Calculated properties

CrSb2 (chromium diantimonide) [Pnnm], (010) facet, slab thickness = 6.9 Å by PBEsol (remark: not the ground state) => electronic DOS in a window of about ±0.2 eV centered on the Fermi energy 0.703 states/eV per atom, spin polarization near the Fermi level 44.26 %, max. atomic spin moment ms 3.432 μ_B
Ni2AuSn(001) surface [Cmcm], slab thickness = 8.6 Å by PBEsol => mean NN distance 2.578 Å, distance between the top and bottom atomic planes of the slab 6.922 Å, shortest interatomic distance 2.513 Å
2H-carborundum, neutral Si on the C site, supercell of 36 atoms by HSE06@PBE => computed largest energy gap near the Fermi level 2.439 eV, computed energy of the lowest unoccupied state relative to the highest occupied state 2.439 eV [lab value: undoped SiC (2H, P63mc): band gap 3.2 eV]
Mg4ZnS5(100) surface [C2/m], slab thickness = 21.2 Å by HSE06@PBE => computed minimum vertical band gap 2.378 eV
VWN2(100) surface [Imm2], slab thickness = 7.0 Å by BLYP => WF 4.28 eV
NiBNBi [P4/nmm], sheet, 1-layer by PBE+D3(BJ) => enthalpy of formation 0.20 eV per atom
Sc3In3Y2N8 [Pm] by PET-OMat-S (machine-learned potential) => enthalpy of formation -1.04 eV per atom
CdZnO2 [R3m], (11-20) surface, 3.4 Å film by PBEsol => computed minimum vertical band gap 1.950 eV
Nb2WCN2 [P3m1], neutral W vacancy, supercell of 24 atoms by PBE => average outward breathing displacement of the defect's nearest neighbours 0.115 Å, greatest distance moved by any host atom 0.120 Å
In3Al3Sb2PAs3 [P31m] by PBE => enthalpy of formation -0.27 eV per atom
Bi2Sb2STe5 [Cm], neutral Sb interstitial, 30-atom cell by rVV10 => greatest distance moved by any host atom 0.421 Å
Y2Re2AlSb(010) surface [Amm2], slab thickness = 4.2 Å by r²SCAN => WF 3.72 eV
Sc2InN3 [I4/mmm], neutral In on the Sc site, supercell size: 30 atoms, reference: pure elements by PBE => energy of formation 4.51 eV
ScInN2 [R-3m] by PBEsol => mean atomic volume 11.9 Å3/atom
In3Al2P5 [R3m], (11-20) surface, 8.2 Å film by PBE => mean NN distance 2.451 Å, distance between the top and bottom atomic planes of the slab 6.927 Å, shortest interatomic distance 2.327 Å
wurtzite InN [P63mc], (11-20) surface, 10.6 Å film by PBE => electron affinity χ 4.93 eV [lab value: InN (P63mc): electron affinity 5.7 eV]
Sc2Pt3Si2 [Pbam] by PBE => enthalpy of formation -1.19 eV per atom
MoS2, sheet by PBEsol => valence band maximum below the vacuum level 5.98 eV
zinc blende gallium monophosphide(110) surface [F-43m], slab thickness = 3.9 Å by HSE06@PBE => valence band maximum below the vacuum level 6.07 eV [lab value: ionisation energy 6.01 eV ((110) face)]
TaMoSSe3 [P3m1], neutral interstitial H, supercell size: 24 atoms, reference: pure elements by LAK (remark: doubtful: it includes the strain energy of another functional's geometry) => energy of formation -0.62 eV
ZnCd3Te4 [P-43m], neutral interstitial H, supercell size: 32 atoms, reference: pure elements by PBE+D3(BJ) (remark: doubtful: it includes the strain energy of another functional's geometry) => energy of formation 2.14 eV
LiFeAs (lithium iron arsenide) [P4/nmm] by vdW-DF-C09 => net spin moment 0.10 μB per atom
Ti4Si3Ge [Fmmm], Al dopant on a Ge site, site fraction 1/4 by PBEsol => energy of substitution 0.09 eV
Al3GaO6 [R3] by SevenNet-l3i5 (machine-learned potential) => mean atomic volume 9.1 Å3/atom